Calculated properties

Q: What does DFT (PBEsol) give for fluorite-type platinum dialuminide (Fm-3m)?
A: The formation energy is -0.9 eV/atom.
As measured, it has a formation enthalpy of -252 kJ/mol (quoted from the de Boer and Pretorius compilations).

Task: estimate the r2SCAN meta-GGA result for Mo9PtNiCu (P4mm).
Answer: density of states within about 0.4 eV of the Fermi level 0.706 states/eV per atom

Q: What does r2SCAN meta-GGA give for monoclinic AuFeHf2F11 (C2/m)?
A: The largest spin moment on one atom is 3.740 μB.

Task: estimate the DFT (PBEsol) result for monoclinic CoCuTe4 (P2_1/c).
Answer: volume 21 Å³/atom

Task: estimate the DFT (PBE) result for rhombohedral BiCrO3 (bismuth chromite) (R32) (-1% uniaxial strain along [0001]).
Answer: largest spin moment on one atom 3.029 μB
In the lab, unstrained BiCrO3 (C2/c) shows an ordered moment of 2.55 μB (for Cr, by neutron diffraction).

Q: What does vdW-DF-cx give for LiMgPtSn (F-43m)?
A: The bulk modulus is 88 GPa.

Task: estimate the PBE0@PBE result for cubic barium tin oxide (Pm-3m) (on the lattice of PbSnO3).
Answer: calculated smallest direct gap 3.679 eV
Experimentally, unstrained BaSnO3 (Pm-3m) has a smallest direct gap of 3.5 eV (single crystal, onset of direct absorption, approximate, ellipsometry).

Q: What does DFT-LDA give for orthorhombic ordered Ba0.5Sr0.5RuO3 (Amm2)?
A: The formation energy is -2.2 eV/atom.

Q: What does PET-MAD-S 1.6 (machine-learned potential) give for SnSi4C5 (P3m1)?
A: The volume is 11 Å³/atom.

Q: What does DFT (PBE) give for tetragonal ordered Mo0.5W0.5O3 (P4mm) (-0.8% biaxial strain in the (001) plane) (remark: without LO-TO splitting)?
A: The highest zone-center phonon is 1010 cm-1.

Q: What does SevenNet-0 (machine-learned potential) give for LaLuGa2O6 (P4/mmm)?
A: The lowest optical phonon at the zone centre (negative if imaginary) is -176.9 cm⁻¹.

Q: What does SevenNet-0 (machine-learned potential) give for CuCr2S4 (Fd-3m)?
A: The volume is 17 Å³/atom.
As measured, it has a volume of 16.88 Å³/atom (diffraction).

Task: estimate the CHGNet 0.3.0 (machine-learned potential) result for WC-type tungsten mononitride (+1% biaxial strain in the (0001) plane).
Answer: volume 10 Å³/atom
Measurements on unstrained WN (P-6m2) find a volume of 10.23 Å³/atom (diffraction).

Q: What does DFT (PBE) give for orthorhombic PbHgSeTe (Pmm2)?
A: The formation energy is -0.2 eV/atom.

Task: estimate the DFT (PBEsol) result for trigonal ordered WS0.5Se1.5 (P-3m1) (P-3m1 order with 5% unlike pairs) (remark: doubtful: it includes the strain energy of another functional's geometry).
Answer: energy relative to the P3m1 order 0.853 meV/atom

Task: estimate the Stillinger-Weber (force field) result for monoclinic ordered Cd0.75Zn0.25Te0.5Se0.5 (Pm) (-1.5% biaxial strain in the (001) plane).
Answer: volume 29 Å³/atom

Task: estimate the PET-OMat-S (machine-learned potential) result for hexagonal ordered CsZnCl1.5Br1.5 (P-6m2).
Answer: volume 32 Å³/atom

Task: estimate the r²SCAN+D4 result for orthorhombic AgAlOSe (Pmm2).
Answer: calculated band gap 0.0 eV

Task: estimate the DFT (PBEsol) result for tetragonal Ce2GaSb4As (I4mm) (-1.2% biaxial strain in the (001) plane).
Answer: volume 23 Å³/atom

Task: estimate the r2SCAN meta-GGA result for K2NiF4-type Ca2GeO4 (I4/mmm).
Answer: calculated band gap 4.0 eV

Task: estimate the DFT (PBEsol) result for orthorhombic Mn2SnS4 (Cmmm) (+2.4% biaxial strain in the (001) plane).
Answer: lattice constant a 7.310 Å, lattice constant b 10.45 Å, lattice constant c 3.566 Å, density 4.349 g/cm³, mean distance to the nearest neighbour 2.551 Å and shortest distance from S to its first shell of neighbours 2.547 Å
As measured, Mn2SnS4 (Cmmm) has a = 7.407, b = 10.475, c = 3.667 Å (single crystal, single-crystal and powder X-ray diffraction, on the paper's own axes). As measured, unstrained Mn2SnS4 (tetragonal) has a density of 4.15 g/cm³ (calculated from X-ray cell).

Q: What does HSE06@PBE give for alpha-Si3N4 (P31c) (-2.25% biaxial strain in the (0001) plane, other dimensions held)?
A: The calculated band gap is 6.4 eV.
In the lab, unstrained Si3N4 (P31c) shows an optical gap of 5.6 eV (powder, diffuse reflectance edge).

Q: What does DFT (PBEsol) give for a 2D sheet of InTe (indium monotelluride)?
A: The electron affinity is 3.8 eV.

Q: What does DFT (PBEsol) give for monoclinic silver(I) carbonate (+1.5% biaxial strain in the (100) plane)?
A: The volume is 13 Å³/atom.
Experiment gives unstrained Ag2CO3 (P21/m) a volume of 12.57 Å³/atom (diffraction).

Task: estimate the DFT (PBE) result for orthorhombic Ga3Al3P5As (Pmm2) (-0.5% uniaxial strain along [100]).
Answer: calculated band gap 1.4 eV

Q: What does r2SCAN meta-GGA give for Al2PAs (P3m1) (-0.75% biaxial strain in the (0001) plane)?
A: The strain normal to the (0001) plane is 0.376 %.

Task: estimate the r²SCAN+D3(BJ) result for monoclinic ordered MoS0.25Se1.75 (Pm) (-1.5% biaxial strain in the (001) plane).
Answer: lattice constant a 5.602 Å, lattice constant b 3.235 Å, lattice constant c 13.03 Å, density 6.814 g/cm³, mean distance to the nearest neighbour 2.484 Å and shortest distance from S to its first shell of neighbours 2.394 Å

Q: What does BLYP give for hexagonal ScCr2 (P6_3/mmc)?
A: The density of states within about 0.4 eV of the Fermi level is 1.393 states/eV per atom.

Q: What does rigid-ion Morse (force field) give for cubic Ba2TiSnO6 (Fm-3m) (at 6 GPa)?
A: The volume is 13 Å³/atom.

Q: What does DFT (PBE) give for rhombohedral ordered Mg0.5Zn0.5O (R-3m) (-2.4% biaxial strain in the (0001) plane)?
A: The calculated band gap is 2.8 eV.
In the lab, Mg0.5Zn0.5O (alloy, P63mc) shows a band gap of 4.5 eV (film).

Task: estimate the DFT (PBEsol) result for rhombohedral BiScO3 (bismuth scandate) (R3m) (on the lattice of BiRuO3).
Answer: mean distance to the nearest neighbour 2.001 Å and mean distance from the Sc site to its 6 nearest neighbours 2.023 Å

Q: What does MACE-MPA-0 (machine-learned potential) give for orthorhombic HfSiO4 (hafnium orthosilicate) (Cmmm)?
A: The shear modulus (Hill average) is 129.8 GPa, the Young's modulus (Hill average) is 327.8 GPa, the Poisson's ratio (Hill average) is 0.263, the longitudinal speed of sound in a polycrystal is 7.408 km/s, the transverse speed of sound in a polycrystal is 4.202 km/s and the elastic Debye temperature is 641.7 K.
As measured, HfSiO4 (I41/amd) has a Young's modulus of 297 GPa (powder, nanoindentation).